Calculated properties

PBEsol gives the hafnium cobalt platinum germanide Hf2CoPtGe2 [P3m1, #156] a computed bandgap energy of 0.00 eV.

Measurements on unstrained TiSi2 (Fddd) find a band gap of 0 eV (a metal, no gap). r²SCAN gives C54-titanium disilicide (uniaxial [100] strain of -2.4%) a computed bandgap energy of 0.00 eV.

r²SCAN gives the cadmium zinc telluride CdZn4Te5 [P3m1, #156] (biaxially strained by -2% in the (0001) plane) a computed bandgap energy of 1.34 eV.

HSE06 gives the cesium gold arsenide Cs2AuAs [Cmcm, #63] (+1.5% (001) biaxial strain, out-of-plane dimension fixed) a computed bandgap energy of 1.53 eV.

AM05 gives the magnesium cadmium oxide Mg4Cd3O7 [I4/mmm, #139] (with the lattice vectors of Mg4Zn3O7) a computed bandgap energy of 0.47 eV.

r²SCAN predicts that Ru3Ge2 [P-3m1] has a computed bandgap energy of 0.00 eV.

DD-r²SCANH+SOC gives Ba3SrAu2O4Br2 [Cm, #8] (with the lattice vectors of Ba3SrAu2O4I2) a computed bandgap energy of 4.67 eV.

r²SCAN predicts that AlCl3 (aluminum chloride) [R-3, #148] (P = 3 GPa) has a computed bandgap energy of 5.92 eV.

HISS predicts that HfZrTi2Ni4Ge4 [Pm] has a computed bandgap energy of 0.76 eV.

r²SCAN gives In2AlPSb2 [I-4m2, #119] (with the lattice vectors of In2AlAsSb2) a computed bandgap energy of 0.45 eV.

DD-r²SCANH gives the cadmium zinc sulfide CdZnS2 [R3m, #160] a computed bandgap energy of 2.92 eV.

r²SCAN gives Sr2OPo [P4/nmm, #129] (shear strain of +1.5% between the [001] and [110] directions) a computed bandgap energy of 2.25 eV.

HSE06 gives the La-Ti-Pd compound LaTiPd2 [P4/mmm, #123] (with the lattice vectors of LaScPd2) a computed bandgap energy of 0.00 eV.

HSE06 predicts that the zinc mercury sulfide ZnHg3S4 [Amm2, #38] has a computed bandgap energy of 0.99 eV.

GAM predicts that B3N2P [I-4m2, #119] has a computed bandgap energy of 1.61 eV.

As measured, CaMoO4 (I41/a) has a band gap of 4.76 eV (single crystal, optical absorption edge). DD-RSH-CAM predicts that scheelite-type calcium molybdate [I41/a, #88] has a computed bandgap energy of 6.47 eV.